DFT results

In the lab, Y2Si2O7 (P21/m) shows a = 5.036, b = 8.065, c = 7.327 Å (single crystal, single-crystal X-ray diffraction, on the paper's own axes). In the lab, unstrained Y2Si2O7 (phase not stated) shows a density of 4.06 g/cm³.
Q: What does r2SCAN give for y-YPS (-1% equibiaxial strain in (001))?
A: The a is 4.991 angstrom, the lattice constant b is 7.993 angstrom, the lattice constant c is 7.402 angstrom, the volumetric mass density is 4.116 g/cm³, the average nearest-neighbor distance is 1.724 angstrom and the smallest first-neighbour distance of oxygen is 1.603 angstrom.

Task: estimate the PBEsol result for CHf3N2Zr (#160) (ε_[11-20] = +3%, uniaxial).
Answer: a 3.212 angstrom, lattice constant c 31.42 angstrom, volumetric mass density 11.63 g/cm³, average nearest-neighbor distance 2.218 angstrom, smallest first-neighbour distance of carbon 2.208 angstrom and longest C–neighbour distance in the first coordination sphere 2.313 angstrom